Computed values

Formula  Space group  System  Functional  Remark  Result  experiment
ε-W<sub>2</sub>C(11-20) slab  -  film thickness 5.2 Å  r²SCAN+SOC  -  calculated energy band gap 0.00 eV  bulk W2C (orthorhombic, Pbcn): band gap = 0 eV (metallic, no gap)
BaMgPb  P4/nmm  -  DFT (PBEsol)  -  elastic constant C<sub>33</sub> 48.15 GPa; elastic constant C<sub>44</sub> 15.89 GPa; polycrystalline Poisson's ratio ν (Hill average) 0.238; longitudinal acoustic velocity (polycrystalline average) 3.046 km/s; shear sound speed (polycrystalline) 1.786 km/s; θ<sub>D</sub>^el 183.8 K  -
Au<sub>5</sub>ZnSb  #123  -  DFT (PBEsol)  -  V/N 18.7 Å³ per atom  -
TaIrCuNi<sub>3</sub>  #160  -  MS-PBEl  -  DOS within ~0.4 eV of E<sub>F</sub> 0.900 states/eV per atom; TaIrCu<sub>4</sub>–TaIrNi<sub>4</sub> mixing energy (F-43m endmembers as reference) 15.93 meV atom⁻¹  -
HfZrMoRh  P4mm  -  BEEF-vdW  -  DOS within ~0.4 eV of E<sub>F</sub> 0.803 states/eV per atom  -
CuBC<sub>4</sub>N<sub>4</sub>  #215  Ga substitutional on C, substituted fraction x = 1/16  PBEsol+SOC  -  cell spin magnetic moment 0.998 μB; highest spin magnetic moment among all atomic sites 0.365 μB; maximum absolute local orbital moment 0.036 μB  -
Rb<sub>2</sub>ZrSb<sub>2</sub>  #72  -  hybrid DFT (HSE06)  -  calculated energy band gap 0.83 eV  -
Ca<sub>2</sub>Pd<sub>3</sub>AuSi<sub>4</sub>  #115  neutral Ca vacancy, 40 atoms per supercell  WC  -  DOS within ~0.4 eV of E<sub>F</sub> 0.482 states/eV per atom  -
Ta2VRh3Ni6  C2/m  -  DFT (PBEsol)  -  net magnetic moment μ 0.02 μB/atom  -
Fe<sub>4</sub>Al<sub>3</sub>B<sub>2</sub>  #123  Si substitutional on Al (next to 2 Al, 4 B and 8 Fe), substituted fraction x = 1/12  DFT (r2SCAN)  -  unit-cell parameter a 8.000 Å; lattice parameter c 2.767 Å; avg. dopant–NN distance (14 neighbors) 2.406 Å; relative change in mean atomic volume -0.402 %  -
YAu2Ga2  I4/mmm  neutral Au interstitial, 25-atom cell  DFT (r2SCAN)  -  DOS within ~0.4 eV of E<sub>F</sub> 0.365 states/eV per atom  -
Sc<sub>2</sub>PAsO<sub>8</sub>  #65  -  SevenNet-0 (machine-learned potential)  -  V/N 10.3 Å³ per atom  -
Y<sub>3</sub>ScSi<sub>6</sub>Ge<sub>6</sub>  #8  -  DFT (PBEsol)  -  V/N 18.7 Å³ per atom  -
W<sub>2</sub>GeSi<sub>3</sub>(010) slab  #71  film thickness 7.9 Å  DFT (r2SCAN)  -  DOS within ~0.2 eV of E<sub>F</sub> 0.451 states/eV per atom  -
BaPd<sub>6</sub>Sb<sub>4</sub>  #187  Bi substitutional on Sb (9-fold site), substituted fraction x = 1/12  hybrid DFT (HSE06)  -  DOS within ~0.4 eV of E<sub>F</sub> 0.369 states/eV per atom  -
Nb<sub>5</sub>Cu(110) slab  #123  film thickness 9.3 Å  DFT (r2SCAN)  -  DOS within ~0.2 eV of E<sub>F</sub> 1.004 states/eV per atom  -
Mg<sub>3</sub>Zn<sub>8</sub>Al  #8  neutral antisite Al on the Mg sublattice (next to 1 Al, 3 Mg and 12 Zn), 36 atoms per supercell  DFT (r2SCAN)  -  DOS within ~0.4 eV of E<sub>F</sub> 0.278 states/eV per atom  -
Rh<sub>2</sub>AgSi(110) slab  #123  film thickness 8.1 Å  DFT (r2SCAN)  -  DOS within ~0.2 eV of E<sub>F</sub> 0.706 states/eV per atom  -
clinoenstatite-type MgGeO<sub>3</sub>  -  Zn substitutional on Mg (site 1 of 2), substituted fraction x = 1/8  DFT (PBEsol)  -  calculated largest energy gap near the Fermi level 2.464 eV; calculated energy separation between the highest filled and lowest empty states 2.464 eV  undoped MgGeO3 (Pbca): optical gap = 5.68 eV (polycrystal, 295 K, diffuse reflectance)
HfV<sub>3</sub>C<sub>4</sub>  #166  -  MACE-MPA-0 (machine-learned potential)  -  VRH shear modulus G 178.2 GPa; Young's modulus (Voigt–Reuss–Hill average) 448.6 GPa; elastic constant C<sub>11</sub> 527.6 GPa; elastic constant C<sub>12</sub> 173.9 GPa; elastic constant C<sub>13</sub> 221.8 GPa; elastic constant C<sub>33</sub> 502.5 GPa  -
Mg<sub>3</sub>La<sub>4</sub>Y  #123  Ba substitutional on La (13-fold site), substituted fraction x = 1/16  SevenNet-0 (machine-learned potential)  -  ΔE<sub>sub</sub> 0.47 eV  -
Cu11Ga3  Pm  Cd substituting for Ga (site 1 of 2), 1 in 6  DFT (r2SCAN)  -  DOS within ~0.4 eV of E<sub>F</sub> 0.284 states/eV per atom  -
Co3PdNi2  P4/mmm  (110) surface, 7.1 Å film  HISS  doubtful: it includes the strain energy of another functional's geometry  E<sub>surf</sub> 0.85 J/m^2  -
K<sub>2</sub>O<sub>6</sub>ICl  #6  -  DFT (PBEsol)  -  mean nearest-neighbour (NN) distance of chlorine for a coordination number of 3 1.501 Å  -
CaCu3  R-3m  -  DFT (r2SCAN)  -  V/N 18.1 Å³ per atom  -
Cs2KMoF6  Fm-3m  neutral Cs vacancy, 30-atom cell  N12  -  calculated largest energy gap near the Fermi level 4.294 eV; calculated energy separation between the highest filled and lowest empty states 0.000 eV  -
α-Sr<sub>2</sub>VO<sub>4</sub>  #139  Co substitutional on vanadium, substituted fraction x = 1/5  DFT (r2SCAN)  doubtful: the run may have ended in a false, metastable or unconverged electronic or spin state  DOS within ~0.4 eV of E<sub>F</sub> 0.245 states/eV per atom; spin polarization near the Fermi level 32.59 %; cell spin magnetic moment 5.932 μB; highest spin magnetic moment among all atomic sites 2.812 μB  -
CaPdAu  C2/m  neutral Au-on-Ca antisite, 36-atom cell, from the pure elements  r²SCAN+D3(BJ)  doubtful: it includes the strain energy of another functional's geometry  ΔE<sub>f</sub> 1.04 eV  -
Cd5Hg2Se7  P1  neutral Hg-on-Cd antisite (site 3 of 5), 28-atom cell  SCAN0  -  calculated largest energy gap near the Fermi level 1.519 eV; calculated energy separation between the highest filled and lowest empty states 1.519 eV  -
Rb2OsF2Br4  C2/m  Ga substituting for Os, 1 in 4  r²SCAN+D3(BJ)-ATM  doubtful: it includes the strain energy of another functional's geometry  ΔE<sub>sub</sub> -2.50 eV  -
CaAlB<sub>3</sub>O<sub>7</sub>  #67  neutral B vacancy (site 1 of 2), 48 atoms per supercell  r²SCAN+D3(BJ)  -  cell spin magnetic moment 3 μB; highest spin magnetic moment among all atomic sites 0.510 μB  -
HgPF<sub>6</sub>Br  #1  -  PET-MAD-S 1.6+D3(BJ) (machine-learned potential)  -  compression modulus 24 GPa  -